DFT-PBE gives a (010) slab of NbTaP2 (Imm2) (t_film = 5.0 Å) a mean NN distance of 2.461 Å, a slab thickness between the outermost nuclei of 3.432 Å and a closest atom–atom distance of 2.385 Å. AM05 gives the (010) surface of CoNiAlAs (Pmc21) (11.4 Å film) an electronic DOS in a window of about ±0.2 eV centered on the Fermi energy of 0.472 states/eV per atom. DFT (r2SCAN) gives a (100) slab of NiTiGeSi (Pmn21) (t_film = 5.8 Å) a surface energy σ of 1.29 J m-2. DFT-PBE predicts that TiNbN2 (P3m1) has a ΔHf of -1.05 eV/atom. r²SCAN+D3(BJ) gives a neutral Se vacancy defect (site 1 of 3) in W2SSe3 (P3m1) (24 atoms per supercell) a mean radial displacement of the defect's first coordination shell (positive outward) of -0.076 Å and a largest atomic shift in the host crystal of 0.093 Å. DFT-PBE gives a (010) slab of Cd3Mg2SeTe4 (Cm) (t_film = 4.6 Å) a mean NN distance of 2.686 Å, a slab thickness between the outermost nuclei of 3.063 Å and a closest atom–atom distance of 2.515 Å. PBE+D3 predicts that a neutral P vacancy in Al3PAs2 (P3m1) (under +1.2% of biaxial strain in the (0001) plane ({111} on the underlying cubic axes), 24-atom cell, from the pure elements) (remark: doubtful: it includes the strain energy of another functional's geometry) has a formation energy of 3.99 eV. DFT (LDA) gives delafossite CoPdO2 (R-3m) an a-axis length of 2.786 Å, a c lattice constant of 17.49 Å, a ρ_calc of 8.361 g/cm^3, a mean NN distance of 1.892 Å and an average distance from Pd to its 2 nearest neighbors of 1.966 Å. As measured, it has a = 2.83, c = 17.743 Å (delafossite). DFT-PBE predicts that a (0001) slab of phenacite-type germanium nitride (t_film = 4.7 Å) has a mean NN distance of 1.815 Å, a slab thickness between the outermost nuclei of 3.853 Å and a closest atom–atom distance of 1.762 Å. MACE-MPA-0 (machine-learned potential) predicts that a neutral As antisite on the Ga site in GaIn3As4 (P-43m) (32-atom supercell, elemental reference states) has a formation energy of 1.55 eV. DFT-PBE gives a (11-20) slab of AlIn2SbAs2 (P3m1) (t_film = 6.6 Å) an electron affinity (EA) of 4.49 eV. DFT-PBE gives InAg (C2/m) an electronic DOS in a window of about ±0.2 eV centered on the Fermi energy of 0.327 states/eV per atom. DFT-PBE gives a neutral C vacancy defect in Ti4CN3 (R-3m) (32 atoms per supercell) a mean radial displacement of the defect's first coordination shell (positive outward) of 0.083 Å and a largest atomic shift in the host crystal of 0.084 Å. PET-OMat-S (machine-learned potential) gives a neutral Si vacancy defect (site 5 of 14) in SnSi7 (Pm) (32-atom cell, Sn-rich growth conditions) a formation energy of 1.82 eV. DFT-PBEsol predicts that an In dopant on a Si site in SiGe11 (P3m1) (sublattice concentration 1/4) (remark: doubtful) has a net spin magnetic moment per cell of 0.000 μ_B and a highest spin moment of any atom of 0.000 μ_B. MACE-MPA-0 (machine-learned potential) gives PbSiGe2 (R3m) a lowest zone-center optical phonon frequency (negative if imaginary) of 51.90 1/cm. DFT-PBE gives a (001) slab of iron monoboride (Pnma) (t_film = 7.9 Å) an electronic DOS in a window of about ±0.2 eV centered on the Fermi energy of 0.650 states/eV per atom, a spin polarization near the Fermi level of -42.14 % and a highest spin moment of any atom of 1.891 μ_B. DFT-PBEsol predicts that Al2B3As5 (Cm) has an average distance between each As atom and its closest neighbour of 2.099 Å. DFT-PBEsol predicts that TiW3Al2C2 (P3m1) has an a-axis length of 2.988 Å and a c lattice constant of 13.54 Å. AM05 predicts that a neutral Cu antisite on the In site in chalcopyrite copper indium diselenide (I-42d) (32 atoms per supercell) has a highest spin moment of any atom of 0.001 μ_B. DFT-PBE gives B2 PdMn (Pm-3m) an electronic DOS in a window of about ±0.4 eV centered on the Fermi energy of 0.592 states/eV per atom and a highest spin moment of any atom of 3.899 μ_B. Experimentally, PdMn (P4/mmm) has an ordered moment of 4.4 μB (for Mn, neutron diffraction). DFT-PBEsol predicts that Mg2Cd2SnSiO8 (Imm2) has a ρ_calc of 5.574 g/cm^3, a mean NN distance of 1.905 Å, an a-axis length of 6.041 Å, a b of 6.253 Å, a c lattice constant of 8.646 Å and an average distance from Mg to its 6 nearest neighbors of 2.153 Å. DFT-PBE predicts that a Zn dopant on a Na site in rock-salt sodium fluoride (Fm-3m) (sublattice concentration 1/16) (remark: doubtful) has a substitution energy of 3.83 eV. optB88-vdW predicts that a 2D sheet of 3R-molybdenum diselenide (R3m) (thickness 1 layer) has a cleavage energy of 0.42 J m-2. r²SCAN+SOC gives a (101) slab of CuAl2-type RhZr2 (t_film = 8.4 Å) (remark: doubtful: it includes the strain energy of another functional's geometry) a surface energy σ of 1.83 J m-2. DFT (r2SCAN) gives a neutral Sc vacancy (site 3 of 3) in Sc5InN6 (P-3m1) (48-atom cell) (remark: doubtful: the moment doesn't fit the electron count, so bands are partly filled on this k-mesh) a net spin magnetic moment per cell of 1.805 μ_B and a highest spin moment of any atom of 0.186 μ_B. DFT-PBEsol predicts that a neutral C vacancy defect in TiBeCTe (R3m) (28 atoms per supercell) has an electronic DOS in a window of about ±0.4 eV centered on the Fermi energy of 0.486 states/eV per atom. hybrid DFT (HSE06) predicts that a (110) slab of sphalerite-type cadmium telluride (t_film = 4.7 Å) has a valence band maximum below the vacuum level of 5.92 eV. As measured, it has an ionisation energy of 5.8 eV ((110) face). DFT-PBEsol gives Cu3LiO2 (R-3m) an a-axis length of 5.912 Å and a c lattice constant of 7.351 Å. HSE06@PBE predicts that a (010) slab of BiCdS2Br (C2/m) (t_film = 4.0 Å) has a valence band maximum below the vacuum level of 6.97 eV. DFT-PBEsol predicts that Ni2InSb (Pmn21) has an a-axis length of 3.838 Å, a b of 6.102 Å, a c lattice constant of 5.484 Å, a ρ_calc of 9.154 g/cm^3, a mean NN distance of 2.559 Å and a closest atom–atom distance of 2.510 Å. r²SCAN+rVV10 predicts that an In dopant on a Si site in GeSiO4 (Cmmm) (sublattice concentration 1/4) has a calculated largest gap near EF of 3.148 eV and a calculated electronic gap between occupied and empty levels of 0.000 eV.